compound & space group & measured & method & volume [Å³/atom] \\
\hline
PdAu₃ intermetallic & I4/mmm, tetragonal & - & DFT (r2SCAN) & 16.8 \\
HgCd₂Te₃ (mercury cadmium telluride) & Cc, monoclinic & - & r2SCAN+rVV10 & 34.6 \\
AsLa₅S₄ & Immm, orthorhombic & - & DFT (r2SCAN) & 26.4 \\
K2NHS2O6 & C2/c & volume 13.85 Å³/atom (diffraction) & DFT (r2SCAN) & 13.9 \\